First-principles data

Ta4ReWMnFe (space group Pmm2) / HSE06 (remark: doubtful) / volume: 15.7 Å³ per atom
LaAu6Si2 (space group P4/mmm), (001)-plane biaxial strain: +0.8% / HSE06 / volume: 18.7 Å³ per atom
CuAg3Al3 (space group R3m) / EAM (force field) / volume: 16.1 Å³ per atom
AgCd2AlS4 (space group Ama2) / HSE06 / volume: 23.5 Å³ per atom
In2B3NSb4 (space group R3m) / PBEsol / volume: 19.8 Å³ per atom
V2Cr4C3N3 (space group P3m1) / PBEsol / volume: 8.1 Å³ per atom
PdAgF4 (space group C2/m) / AM05 / volume: 14.6 Å³ per atom
Ga2SnGeO7 (space group Cm) / PBEsol / volume: 12.1 Å³ per atom
La2Ag3Ni (space group Pmm2) / vdW-DF-cx / volume: 22.5 Å³ per atom
ordered Mo1.5W1.5Si (space group R32), (0001)-plane biaxial strain: -1% / r2SCAN / volume: 14.5 Å³ per atom
TaSe2 (space group Fmm2) / r2SCAN+D3(BJ)-ATM / volume: 22.6 Å³ per atom [measured: TaSe2 (P63/mmc): volume 21.75 Å³/atom (diffraction)]
ordered LuW0.5Mo0.5 (space group P4mm) / r2SCAN / volume: 21.6 Å³ per atom
Ru4AgPt3Al8 (space group I4/mmm) / PBEsol / volume: 13.7 Å³ per atom
Cs2PdF3Br (space group Amm2) / SevenNet-0+D3(BJ) (machine-learned potential) / volume: 26.8 Å³ per atom
CoAu4Cu3 (space group P3m1) / PBEsol / volume: 14.4 Å³ per atom
Ba2IrPtSe6 (space group Fm-3m) / r2SCAN / volume: 25.7 Å³ per atom